{"formula": "BaZrPd2Sb2", "sg": "P-3m1", "case": "-1.5% biaxial strain in the (0001) plane", "xc": "DFT (PBEsol)", "volume [Å³ per atom]": 23.7}
{"formula": "rhombohedral As", "case": "at 1 GPa", "xc": "rVV10", "density of states within about 0.2 eV of the Fermi energy [states/eV per atom]": 0.102}
{"formula": "rhombohedral Br₆CaInPbTl", "sg": "R3, No. 146", "xc": "hybrid DFT (HSE06)", "theoretical band gap [eV]": 3.91}
{"formula": "monoclinic BiCl₆Cr", "sg": "C2, No. 5", "case": "spins parallel", "xc": "hybrid DFT (HSE06)", "theoretical band gap [eV]": 3.15}
{"formula": "cubic GeZr₃", "sg": "Pm3̄n, No. 223", "case": "on the lattice of Nb3Ge", "xc": "optB88-vdW", "density of states within about 0.2 eV of the Fermi energy [states/eV per atom]": 1.203}
{"formula": "monoclinic AsGe₂Mg₂P₃", "sg": "Pm, No. 6", "case": "-2% uniaxial strain along [001]", "xc": "SevenNet-0 (machine-learned potential)", "elastic strain energy [meV per atom]": 1.236, "uniaxial stress σ (positive in tension) [GPa]": -0.832}
{"formula": "tetragonal GaO₄P", "sg": "I4₁/a, No. 88", "case": "at 6 GPa", "xc": "hybrid DFT (HSE06)", "theoretical smallest valence-to-conduction band gap at the same k-point [eV]": 6.443, "experiment": "GaO4P (P3121) at ambient pressure: band gap 7.1 eV"}
{"formula": "In2Ga2GeO8", "sg": "C2/m", "xc": "DFT (r2SCAN)", "theoretical band gap [eV]": 2.20}
{"formula": "cubic Ba₂O₆SbTl", "sg": "Fm3̄m, No. 225", "case": "-4.5% biaxial strain in the (001) plane, other dimensions held", "xc": "DFT (PBEsol)", "theoretical smallest valence-to-conduction band gap at the same k-point [eV]": 0.415}
{"formula": "monoclinic Cd₂Pt₆Si", "sg": "C2/m, No. 12", "xc": "PET-OMat-S (machine-learned potential)", "remark": "without LO-TO splitting", "highest-frequency Γ mode without LO–TO splitting [cm-1]": 451}
{"formula": "tetragonal Pd₂Si₂U", "sg": "I4/mmm, No. 139", "xc": "HISS", "density of states within about 0.4 eV of the Fermi energy [states/eV per atom]": 0.511, "max. atomic spin moment ms [μ_B]": 2.553, "experiment": "ordered moment 1.96 μB (powder, for U, 4.2 K, neutron diffraction)"}
{"formula": "Cl3F", "sg": "Cmc21", "xc": "v2-sregTM", "remark": "doubtful", "reciprocal of the direction-averaged inverse hole effective mass [m_0]": 5.688}